Computed values

At the DD-r2SCANH with spin-orbit coupling level, orthorhombic lanthanum indate (Pnma, no. 62) shows a computed E_g of 5.2 eV.

According to HSE06+D3, lutetium oxyfluoride (R-3m, no. 166) has a computed E_g of 6.4 eV.

At the DFT-HSE06 level, MgK4P2 (R-3m, no. 166) shows a computed E_g of 1.2 eV.

According to DFT-HSE06, zavaritskite (bismuth oxyfluoride) (P4/nmm, no. 129) has a computed E_g of 4.5 eV. Experimentally, it has a band gap of 3.93 eV (powder, diffuse reflectance).